DFT results

With DFT-PBEsol, we obtain for Ni2Cu7 [Immm] an average volume per atom of 11.1 Å3/atom.

Calculations on SbTe3 [Cmcm] with vdW-DF-cx yield an average volume per atom of 30.6 Å3/atom.

With DFT-PBEsol, we obtain for Cu2CdSiS4 [C2] an average volume per atom of 18.7 Å3/atom. Experimentally, Cu2CdSiS4 (Pmn21) has a volume of 19.24 Å³/atom (diffraction).

With r2SCAN+rVV10, we obtain for CrAsS4 [C2/m] (initial space group C2/m, form 1) an average volume per atom of 21.0 Å3/atom.

Calculations on Pb2Zn2S3Te [R3m] with DFT-HSE06 yield an average volume per atom of 28.3 Å3/atom.

Calculations on Nb3Ru4Zn [R-3m] with PET-OMat-S (machine-learned potential) yield an average volume per atom of 15.5 Å3/atom.

Calculations on Na2BeGeP2 [P3m1] with DFT-HSE06 yield an average volume per atom of 19.6 Å3/atom.

With DFT-r2SCAN, we obtain for RhPt2Cu4Ni [I4/mmm] ((001) in-plane biaxial strain of -0.5%) an average volume per atom of 12.7 Å3/atom.